CaAg₂ (P6/mmm) by RPA@r2SCAN → formation energy -0.20 eV/atom [lab value: CaAg2 (Imma): formation enthalpy = -72 kJ/mol, or -0.25 eV per atom (by solution calorimetry)]
BaHI (P4/nmm) by DFT-PBEsol → formation energy -1.38 eV/atom
V3Mo3Si2 (R-3), 2 + 2 superlattice by DFT (r2SCAN) → formation energy -0.50 eV/atom
CaTlSeBr (R3m) by RPA@r2SCAN → formation energy -1.65 eV/atom
Cs3RbK2Bi2 (P3m1) by OFR2 (remark: doubtful: it includes the strain energy of another functional's geometry) → formation energy -0.43 eV/atom
AgScS₂ (I-42d) by DFT-PBEsol → formation energy -1.10 eV/atom
LaCoGa2Bi (P4/mmm) by DFT-PBEsol → formation energy -0.43 eV/atom
Y2SnGe (Amm2), 3 + 3 superlattice by PET-MAD-S 1.6 (machine-learned potential) → formation energy -0.91 eV/atom
Rb₂CuP (Cmcm) by DFT-PBEsol → formation energy -0.28 eV/atom
CaCoAuSi₂ (I-4m2) by DFT-PBEsol → formation energy -0.51 eV/atom
HfZr₂AlN (Cmcm) by r2SCAN+SOC (remark: doubtful: it includes the strain energy of another functional's geometry) → formation energy -1.08 eV/atom
Zn₂STe (I-42d) by DFT (r2SCAN) → formation energy -0.74 eV/atom
orthorhombic PdSn by MACE-MPA-0 (machine-learned potential) → formation energy -0.53 eV/atom
D022 VNi₃ by BEEF-vdW (remark: doubtful: it includes the strain energy of another functional's geometry) → formation energy -0.21 eV/atom
Os₄Ga (I4/m) by DFT (LDA) (remark: doubtful: it includes the strain energy of another functional's geometry) → formation energy 0.27 eV/atom
ScGaGeTe (P2/m), SL with (m, n) = (1, 1) by DFT (r2SCAN) → formation energy -0.51 eV/atom
WRh₂ (Cmcm) by DFT-PBEsol → formation energy -0.27 eV/atom
Sn₂MoWO₈ (Imm2), SL with (m, n) = (1, 1) by DFT (r2SCAN) → formation energy -1.95 eV/atom
Ba8PbGeP2 (P4/mmm), 2 + 2 superlattice by PET-OMat-S (machine-learned potential) → formation energy -0.62 eV/atom
In2SbAs (Cm) by PET-OMat-S (machine-learned potential) → formation energy -0.15 eV/atom
Co10CuPd (P-6m2), 2 + 2 superlattice by SevenNet-l3i5 (machine-learned potential) → formation energy 0.02 eV/atom
InGaV₂O₈ (P-1), SL with (m, n) = (2, 2) by DFT (r2SCAN) → formation energy -2.29 eV/atom
MnIr2Co (P4/mmm) by DFT-PBEsol → formation energy -0.13 eV/atom
HfTiZnN (P2/m), SL with (m, n) = (1, 1) by PET-OMAD-S (machine-learned potential) → formation energy -1.10 eV/atom